DFT-PBEsol predicts that a neutral Sb-on-As antisite in In4PAsSb2 in P3m1 (under -0.75% of biaxial strain in the (0001) plane (on the ordered crystal's own axes), 32-atom cell) has an average outward displacement of the defect's nearest neighbors of 0.118 Å and a maximum host-atom displacement Δr_max of 0.122 Å.
DFT-PBE gives neutral hydrogen in an interstitial position in CuAu-ordered GaP0.5As0.5 in #115 (periodic cell with 32 atoms) (remark: doubtful) a cell spin magnetic moment of 0.243 μ_B and a max. atomic spin moment m_s of 0.042 μ_B.
DFT-PBEsol predicts that Ti8CN3 in #65 has a cell volume per atom of 12.2 Å3/atom.
DFT-PBE gives the (110) surface of SiO2 in I-4 (6.3 Å film) a CBM depth below vacuum of 4.65 eV. In the lab, SiO2 (phase not stated) shows an electron affinity of 0.9 eV.
PBEsol+D3(BJ) gives a (110) film of AlSb (about 8 Å thick, with As for the outermost Sb) a vacuum work function of 4.90 eV.
PET-OMat-S (machine-learned potential) gives fcc Fe in Fm-3m (remark: not the ground state) a cell volume per atom of 10.3 Å3/atom. In the lab, it shows a volume of 11.89 Å³/atom (diffraction).
DFT-PBE gives Ga substituting for Si in SnSiS2Se2 in C2 (under +3% of biaxial strain in the (001) plane ({110} on the underlying tetragonal axes), 1 in 5) (remark: doubtful: it includes the strain energy of another functional's geometry) a ΔE_sub of 1.04 eV.
PW91 gives ordered Pb2Si0.5Ge0.5(101) surface in #123 (12.4 Å thick) (remark: doubtful: it includes the strain energy of another functional's geometry) a γ_surf of 0.37 J/m^2.
DFT-PBEsol gives Ta2WVO8 in #10 a magnetic moment of 0.15 Bohr magnetons per atom.
DFT-PBEsol gives In2GaNAs2(100) surface in #44 (5.8 Å thick) a computed smallest valence-to-conduction band gap at the same k-point of 0.838 eV.
DFT-PBEsol gives beta-Ge3N4 in P63/m a modulus of rigidity (Hill average) of 79.68 GPa, a VRH Young's modulus of 209.3 GPa, an elastic modulus C11 of 295.2 GPa, an elastic modulus C12 of 155.6 GPa, an elastic modulus C13 of 94.11 GPa and an elastic modulus C33 of 407.8 GPa. Experiment gives Ge3N4 (γ, spinel, Fd-3m) a shear modulus of 141 GPa (nanoindentation).
PET-OMat-S (machine-learned potential) gives Cu substituting for Hg in HgZn3S4 in P-4m2 (under +1.2% of biaxial strain in the (001) plane (on the ordered crystal's own axes), 1 in 4) a ΔE_sub of -0.07 eV.
rSCAN predicts that hexagonal LiO(11-20) surface (7.9 Å thick) (remark: doubtful: it includes the strain energy of another functional's geometry) has a γ_surf of 1.03 J/m^2.
DFT-PBEsol predicts that neutral antisite copper on the aluminum sublattice in AlCu in #123 (supercell size: 32 atoms, chemical potential limit: Cu-rich) has a formation energy of -0.69 eV.
DFT-PBEsol predicts that Cl substituting for S (next to 2 Hf and 1 Sn) in a sheet of HfSnS4 (12.5% Cl) (remark: doubtful) has a vacuum work function of 5.32 eV.
SevenNet-l3i5+D3(BJ) (machine-learned potential) gives BaLa2HfO6 in P21/c (remark: without LO-TO splitting) a top zone-centre optical mode of 642 1/cm.
PBE+D3(BJ) predicts that Li substituting for Cd in K2CdSiSe4 in I-4 (1 in 4) (remark: doubtful) has a cell spin magnetic moment of 0.000 μ_B and a max. atomic spin moment m_s of 0.000 μ_B.
PBE+D3(BJ) gives CdSnTe3 in R3m (remark: doubtful: it includes the strain energy of another functional's geometry) a formation energy from the elements of -0.18 eV atom⁻¹.
MACE-MPA-0 (machine-learned potential) predicts that the (0001) surface of Co2AlSi2 in P-3m1 (13.9 Å film) has a γ_surf of 1.65 J/m^2.
BLYP gives hexagonal NiSe(10-10) surface (9.5 Å thick) a DOS near E_F (about ±0.2 eV) of 0.857 states/eV per atom.
DFT-PBEsol predicts that CoNiSi4 in #12 has a min. internuclear distance of 2.284 Å.
DFT-PBEsol predicts that a neutral vacant cesium site in Cs2HgGeCl6 in #38 (periodic cell with 30 atoms) has a DOS near E_F (about ±0.4 eV) of 0.109 states/eV per atom.
MACE-MPA-0+D3(BJ) (machine-learned potential) predicts that ordered Mg0.5Zn0.5Cl2 in #12 has a cell volume per atom of 21.5 Å3/atom.
DFT-PBEsol gives a bismuth atom occupying a germanium lattice site in ordered Ge0.5Sn0.5O2 in #65 (1 of 4 replaced) a length of lattice vector a of 6.636 Å, a cell parameter along the b axis of 6.651 Å, a unit-cell parameter c of 3.135 Å, a mean dopant–neighbour distance over the 6 closest atoms of 2.172 Å and a volume change per atom of 6.840 %.